DFT results

DFT-LDA run on LaYO3 (P-3m1), -0.8% biaxial strain in the (0001) plane finished: V/N = 14 Å³ per atom
PET-OMat-S (machine-learned potential) run on PrMnO₂S (P4/mmm) finished: K_0 = 120 GPa
GFN1-xTB (tight binding) run on WMoS₂Se₂ (P6̄m2), (0001) in-plane biaxial strain of +1.5% (remark: doubtful: it relaxed to a cell whose proportions differ from the given one's by over 8%) finished: softest optical mode frequency at q = 0 (negative if unstable) = 22.66 1/cm
r²SCAN run on GeSi₂O₆ (C222) finished: heat of formation = -2.6 eV atom⁻¹
vdW-DF-cx run on BAs (boron monoarsenide) (Fmm2) finished: V/N = 19 Å³ per atom [measured: BAs (F-43m): volume = 13.63 Å³/atom (diffraction)]
PET-MAD-S 1.6 (machine-learned potential) run on B₃As₂Sb (Cc) finished: V/N = 15 Å³ per atom
TPSS run on Al₅PAs₄ (Cm) finished: V/N = 23 Å³ per atom
GGA-PBE run on indium scandium oxide (InScO₃) (R3) (remark: doubtful: it includes the strain energy of another functional's geometry) finished: heat of formation = -2.4 eV atom⁻¹
r²SCAN run on magnesium cadmium zinc telluride (Mg₂Cd₃ZnTe₆) (C222), +1% axial strain in the [100] direction finished: longest Te bond length in the first coordination shell = 2.846 angstrom, strain averaged over the two transverse directions = -0.387 %
GGA-PBEsol run on intermetallic TiWCo₂ (P4/mmm), cell parameters taken from TiWRu₂ finished: computed energy gap = 0.0 eV
DFT-LDA run on Cs₂PtI₆ (cesium hexaiodoplatinate(IV)) (Fm3̄m), (111) in-plane biaxial strain of +0.8% finished: V/N = 36 Å³ per atom [measured: unstrained Cs2PtI6 (Fm-3m): volume = 38.59 Å³/atom (diffraction)]
PBE+D3(BJ) run on BiTeCl (bismuth tellurium chloride) (P6₃mc) finished: V/N = 32 Å³ per atom